First-principles data

IrCo3Si8 (space group R-3m) (at 7.5 GPa) was studied in PBE, where its lattice constant a equals 3.767 Å, its lattice constant c equals 38.02 Å, its density equals 6.329 g/cm³, its mean distance to the nearest neighbour equals 2.283 Å and its mean distance from the Ir site to its 8 nearest neighbours equals 2.446 Å.

MnFe2Ni3 (space group P4/mmm) was studied in PBEsol, where its lattice constant a equals 2.453 Å, its lattice constant c equals 10.69 Å, its density equals 8.844 g/cm³, its mean distance to the nearest neighbour equals 2.453 Å, its shortest distance from Fe to its first shell of neighbours equals 2.453 Å and its longest distance from Fe to its first shell of neighbours equals 2.505 Å.

Within GW (G0W0@PBE), LiAgB2H8 (space group P3m1) is found to have a calculated band gap of 5.5 eV.

Within EAM (force field), hcp Al is found to have a volume of 17 Å³ per atom. Measurements on Al (Fm-3m) find a volume of 16.60 Å³/atom (diffraction).

EuGa4 (space group I4/mmm) (+4.5% biaxial strain in the (001) plane) was studied in LDA (VWN), where its magnetic moment equals 1.4 μB per atom. Experimentally, unstrained EuGa4 (BaAl4-type tetragonal, I4/mmm) has a saturation moment per atom of 1.4 μB (single crystal, in a saturating field, 2 K, isothermal magnetisation).

Within PBE+D3(BJ), Mo4SSe4Te3 (space group P3m1) (+2% biaxial strain in the (0001) plane) is found to have a lattice constant a of 3.408 Å, a lattice constant c of 25.79 Å, a density of 7.132 g/cm³, a mean distance to the nearest neighbour of 2.572 Å, a shortest distance from S to its first shell of neighbours of 2.442 Å and a longest distance from S to its first shell of neighbours of 2.442 Å.

Within r2SCAN, trigonal CuZnO₂ (space group P3m1) is found to have a formation energy of -1.0 eV per atom.

Within rev-vdW-DF2, orthorhombic Ti₂TaMoSe₈ (space group Pmm2) (under biaxial strain of +2.4% in the (010) plane) is found to have a lattice constant a of 3.508 Å, a lattice constant b of 12.55 Å, a lattice constant c of 6.086 Å, a density of 6.223 g/cm³, a mean distance to the nearest neighbour of 2.587 Å and a shortest distance from Se to its first shell of neighbours of 2.584 Å.